Calculated properties

Compound & Space group & experimental value & Functional & Bulk modulus [GPa] \\
\hline
AuRe$_{2}$Ti$_{3}$ & #123 & - & r²SCAN & 205 \\
UCa$_{3}$O$_{6}$ & #14 & - & r²SCAN & 113 \\
Pd$_{4}$Mn & #87 & - & r²SCAN & 166 \\
Zn$_{2}$P$_{2}$Se$_{6}$ & #12 & - & r2SCAN+rVV10 & 32 \\
GaTa$_{4}$B & #124 & - & r²SCAN & 223 \\
Li2Ba4Cd3As6 & Cmcm & - & r²SCAN & 45 \\
Ni$_{6}$MoNb & #25 & - & r²SCAN & 243 \\
δ-V$_{2}$LiO$_{5}$ & - & - & r²SCAN & 78 \\
BeAuTa & #63 & - & r²SCAN & 194 \\
InAg$_{2}$Te$_{3}$ & #9 & - & r2SCAN+rVV10 & 46 \\
LaMg3 & Fm-3m & - & r²SCAN & 38 \\
Mg$_{2}$Ge$_{3}$O$_{8}$ & #166 & - & r²SCAN & 149 \\
spinel SnZn$_{2}$O$_{4}$ & - & bulk modulus 150 GPa (inverse cubic spinel, 300 K, high-pressure synchrotron powder XRD) & r²SCAN & 174 \\
Mn$_{2}$Li$_{6}$O$_{7}$ & #2 & - & r2SCAN+U & 112 \\
Ba2CoWO6 & Fm-3m & - & r2SCAN+U & 141 \\
SmTiNi & P4/nmm & - & r²SCAN & 92 \\
Ag2HgGeSe2S2 & P1 & - & r2SCAN+rVV10 & 46 \\
CaCu5-type Fe$_{5}$Gd & - & - & r²SCAN & 118 \\
GaCu$_{2}$Sr & #166 & - & r2SCAN+rVV10 & 63 \\
YCu4Al8 & I4/mmm & - & r²SCAN & 114 \\
MnSiB & #11 & - & r²SCAN & 211 \\
VTiLiO$_{4}$ & #74 & - & r2SCAN+U & 130 \\
BaNa$_{5}$I$_{7}$ & #63 & - & r2SCAN+rVV10 & 19 \\
RuYSi & #129 & - & r²SCAN & 111 \\